[SevenNet-0 (machine-learned potential)] IrCoAl2 [Fm-3m] (remark: without LO-TO splitting): highest phonon wavenumber at q = 0 (without LO–TO splitting) = 276 cm^-1
[PET-MAD-S 1.6 (machine-learned potential)] YAg₂AlH₈ [I4̄] (remark: without LO-TO splitting): highest phonon wavenumber at q = 0 (without LO–TO splitting) = 1901 cm^-1
[PBEsol] CV₂ [P3̄m1], (0001) in-plane biaxial strain of +0.75% (remark: without LO-TO splitting): highest phonon wavenumber at q = 0 (without LO–TO splitting) = 694 cm^-1
[PBEsol] GaTaC₂ [P6₃mc] (remark: without LO-TO splitting): highest phonon wavenumber at q = 0 (without LO–TO splitting) = 791 cm^-1
[PBEsol] TaNiSi [F4̄3m], in the unit cell of VNiSi (remark: without LO-TO splitting): highest phonon wavenumber at q = 0 (without LO–TO splitting) = 374 cm^-1
[GFN1-xTB (tight binding)] NbW2MoS8 [P-6m2] (remark: without LO-TO splitting): highest phonon wavenumber at q = 0 (without LO–TO splitting) = 441 cm^-1
[PET-OMat-S (machine-learned potential)] LaAgZn [P6̄m2] (remark: without LO-TO splitting): highest phonon wavenumber at q = 0 (without LO–TO splitting) = 146 cm^-1
[SevenNet-l3i5 (machine-learned potential)] Pb₃SiO [Pm3̄m] (remark: without LO-TO splitting): highest phonon wavenumber at q = 0 (without LO–TO splitting) = 74 cm^-1
[PBE] cubic CsO₄Cl, +0.5% uniaxial strain parallel to [110] (remark: without LO-TO splitting): highest phonon wavenumber at q = 0 (without LO–TO splitting) = 1014 cm^-1
[MACE-MPA-0 (machine-learned potential)] TiMoN₂ [P6̄m2] (remark: without LO-TO splitting): highest phonon wavenumber at q = 0 (without LO–TO splitting) = 470 cm^-1
[r2SCAN] CaAuAs [P6₃/mmc], (101̄0) in-plane biaxial strain of +2% (remark: without LO-TO splitting): highest phonon wavenumber at q = 0 (without LO–TO splitting) = 204 cm^-1
[SevenNet-0 (machine-learned potential)] copper aluminum oxide [P3m1] (remark: without LO-TO splitting): highest phonon wavenumber at q = 0 (without LO–TO splitting) = 818 cm^-1 [experimental value: CuAlO2 (delafossite, R-3m): highest zone-centre phonon = 767 cm⁻¹ (powder, Raman spectroscopy)]
[MACE-MPA-0 (machine-learned potential)] Zr₃V₂N₅ [Immm] (remark: without LO-TO splitting): highest phonon wavenumber at q = 0 (without LO–TO splitting) = 543 cm^-1
[r2SCAN] Cu2InGaO4 [C2/m], at 2.5 GPa (remark: without LO-TO splitting): highest phonon wavenumber at q = 0 (without LO–TO splitting) = 711 cm^-1
[PBEsol] InGaN2 [R-3m], at 8 GPa (remark: without LO-TO splitting): highest phonon wavenumber at q = 0 (without LO–TO splitting) = 595 cm^-1
[PBE] SnGeSi₆ [P4̄2m], +0.75% uniaxial strain parallel to [110] (remark: without LO-TO splitting): highest phonon wavenumber at q = 0 (without LO–TO splitting) = 457 cm^-1
[PBE] Ti₃CN₂ [P3̄m1], (0001) biaxial strain, ε∥ = +1.5%, ε⊥ = 0 (remark: without LO-TO splitting): highest phonon wavenumber at q = 0 (without LO–TO splitting) = 617 cm^-1
[r2SCAN] Mg3ZnSe4 [P-43m] (remark: without LO-TO splitting): highest phonon wavenumber at q = 0 (without LO–TO splitting) = 310 cm^-1
[PBEsol] anatase-type zirconia (remark: without LO-TO splitting): highest phonon wavenumber at q = 0 (without LO–TO splitting) = 616 cm^-1 [experimental value: ZrO2 (monoclinic, P21/c): highest zone-centre phonon = 753 cm⁻¹ (powder, Raman spectroscopy)]
[MACE-MPA-0 (machine-learned potential)] CaCoNiSb₂ [I4̄m2] (remark: without LO-TO splitting): highest phonon wavenumber at q = 0 (without LO–TO splitting) = 207 cm^-1
[SevenNet-0 (machine-learned potential)] TaTi₃C₄ [Pm3̄m] (remark: without LO-TO splitting): highest phonon wavenumber at q = 0 (without LO–TO splitting) = 640 cm^-1
[PET-MAD-S 1.6+D3(BJ) (machine-learned potential)] Hf₃ZrS₆Se₂ [Pm] (remark: without LO-TO splitting): highest phonon wavenumber at q = 0 (without LO–TO splitting) = 325 cm^-1
[PBE] monteponite (cadmium oxide), -0.8% uniaxial strain parallel to [110] (remark: without LO-TO splitting): highest phonon wavenumber at q = 0 (without LO–TO splitting) = 243 cm^-1 [experimental value: unstrained CdO (rocksalt, Fm-3m): highest zone-centre phonon = 262 cm⁻¹ (infrared measurements)]
[LDA] Sn2GeSi [P-4m2], -1.5% biaxial strain in the (001) plane (remark: doubtful: the k-mesh, or the interpolation on it, may be too coarse; without LO-TO splitting): highest phonon wavenumber at q = 0 (without LO–TO splitting) = 342 cm^-1
[PBEsol] Pb2SSe [P2/m], -1% biaxial strain in the (010) plane (remark: without LO-TO splitting): highest phonon wavenumber at q = 0 (without LO–TO splitting) = 210 cm^-1
[PBE] lead titanate [Amm2] (remark: without LO-TO splitting): highest phonon wavenumber at q = 0 (without LO–TO splitting) = 593 cm^-1 [experimental value: PbTiO3 (tetragonal perovskite, P4mm): highest zone-centre phonon = 626.8 cm⁻¹ (ceramic, 300 K, unpolarised Raman)]
[PBE+D3(BJ)] Mg3ZnO4 [Cmmm] (remark: without LO-TO splitting): highest phonon wavenumber at q = 0 (without LO–TO splitting) = 559 cm^-1
[PBE] GaAl₅P₆ [P3m1] (remark: without LO-TO splitting): highest phonon wavenumber at q = 0 (without LO–TO splitting) = 469 cm^-1
[PBE] MoS2, sheet, +1.2% biaxial strain in its plane (remark: without LO-TO splitting): highest phonon wavenumber at q = 0 (without LO–TO splitting) = 453 cm^-1
[PBE] B2 VRu [Pm-3m] (remark: without LO-TO splitting): highest phonon wavenumber at q = 0 (without LO–TO splitting) = 86 cm^-1
[PBEsol] cesium hexafluorohafnate [Fm3̄m], 5 GPa (remark: without LO-TO splitting): highest phonon wavenumber at q = 0 (without LO–TO splitting) = 598 cm^-1
[PET-OMat-S (machine-learned potential)] Cu₂AlSe₂ [I4/mmm] (remark: without LO-TO splitting): highest phonon wavenumber at q = 0 (without LO–TO splitting) = 186 cm^-1